{"compound": "zinc-blende ZnS", "measured": "static permittivity 8.3 (β)", "method": "GGA-PBEsol", "ε_s": 9}
{"compound": "B1 KF", "measured": "static permittivity 5.46 (tabulated)", "method": "r2SCAN0", "ε_s": 5}
{"compound": "rock-salt NaCl", "space_group": "Fm-3m", "measured": "static permittivity 6 (single crystal, 298 K)", "method": "r2SCAN+D4", "ε_s": 5}
{"compound": "c-BN", "measured": "static permittivity 7.1 (300 K, infrared reflectivity)", "method": "GGA-PBE", "ε_s": 7}